PBE+U run on KV2F7 in Cmmm finished: net magnetization = 0.00 Bohr magnetons per atom
r²SCAN run on PdFe in Pm-3m, on the lattice of CoFe finished: net magnetization = 1.70 Bohr magnetons per atom; vs experiment: unstrained Fe0.5Pd0.5 (alloy, Fm-3m): saturation moment per atom = 1.586 μB
r²SCAN run on Li3Co3TeO8 in C2/m finished: net magnetization = 0.13 Bohr magnetons per atom
PBE+U run on Pb2VO4 in P4_2/mbc finished: net magnetization = 0.14 Bohr magnetons per atom
r2SCAN+rVV10 run on HfZrMn4 in P63mc, spins ferromagnetic (remark: doubtful) finished: net magnetization = 0.65 Bohr magnetons per atom
GGA-PBE run on ordered CoPdSi0.5Ge0.5 in P-6m2 (remark: not the ground state) finished: net magnetization = 0.38 Bohr magnetons per atom
PBE0 run on PbFe2TiO6 in R3 finished: net magnetization = 0.00 Bohr magnetons per atom
GGA-PBE run on RuFe2Ni in P4/mmm finished: net magnetization = 1.70 Bohr magnetons per atom
r²SCAN run on ReMn2AlO6 in R3 finished: net magnetization = 0.80 Bohr magnetons per atom
PBE+U run on Gd2Y6Rh5B12 in C2/m finished: net magnetization = 0.58 Bohr magnetons per atom
PBE+U run on spinel CdCo2O4 finished: net magnetization = 0.00 Bohr magnetons per atom
GGA-PBE run on Ti3Co3GeSi2 in P-6 finished: net magnetization = 0.04 Bohr magnetons per atom
SCAN run on FeCo2Ni in P4/mmm finished: net magnetization = 1.78 Bohr magnetons per atom
PBE+U run on CoF2 in P42/mnm (remark: not the ground state) finished: net magnetization = 1.00 Bohr magnetons per atom
r²SCAN run on SrCr2As2 in I4/mmm, +3.6% uniaxial strain along [001] (remark: doubtful: it relaxed to a cell whose proportions differ from the given one's by over 8%) finished: net magnetization = 0.00 Bohr magnetons per atom
GGA-PBEsol run on Re3Fe3Ni2 in Amm2 finished: net magnetization = 0.44 Bohr magnetons per atom
r²SCAN run on RbKCoF5 in C2/m finished: net magnetization = 0.00 Bohr magnetons per atom
DFT-LDA run on SrFeCO2 in P4/mmm finished: net magnetization = 0.33 Bohr magnetons per atom
SCAN run on Pd2CoAl in P3m1, at 2.5 GPa finished: net magnetization = 0.47 Bohr magnetons per atom
GGA-PBE run on MnPtAgGa in F-43m finished: net magnetization = 1.00 Bohr magnetons per atom
r²SCAN run on FeGa2Te4 in P-42m, +3% biaxial strain in the (001) plane (remark: not the ground state) finished: net magnetization = 0.57 Bohr magnetons per atom
revPBE run on double perovskite Ba2CaOsO6, +2.25% biaxial strain in the (111) plane, other dimensions held finished: net magnetization = 0.20 Bohr magnetons per atom
r2SCAN+rVV10 run on L12 PtNi3 finished: net magnetization = 0.68 Bohr magnetons per atom; vs experiment: saturation moment per atom = 0.415 μB (Cu3Au type, 0 K, ordered state)
GGA-PBE run on Fe2Co2PdNi3 in Pmm2, +1% biaxial strain in the (001) plane finished: net magnetization = 1.41 Bohr magnetons per atom
BLYP run on cubic CaRuO3 in Pm-3m, at 2.5 GPa finished: net magnetization = 0.36 Bohr magnetons per atom
GGA-PBE run on LaCrAsS in P4/nmm finished: net magnetization = 0.00 Bohr magnetons per atom
GGA-PBEsol run on Mn2CuAl in Pmmm finished: net magnetization = 1.36 Bohr magnetons per atom
GGA-PBE run on FeNiTi2O6 in R3, +2% biaxial strain in the (0001) plane, other dimensions held finished: net magnetization = 0.60 Bohr magnetons per atom
RPBE run on antiperovskite Co3InN, -1% uniaxial strain along [111] finished: net magnetization = 0.60 Bohr magnetons per atom
LDA+U run on Ca3MnO4 in C2/m, +0.5% biaxial strain in the (010) plane finished: net magnetization = 0.62 Bohr magnetons per atom
GGA-PBEsol run on Co10Pt5Ni in Pm finished: net magnetization = 1.28 Bohr magnetons per atom
GGA-PBEsol run on SrPbCrNbO6 in F-43m, -2.25% biaxial strain in the (001) plane finished: net magnetization = 0.30 Bohr magnetons per atom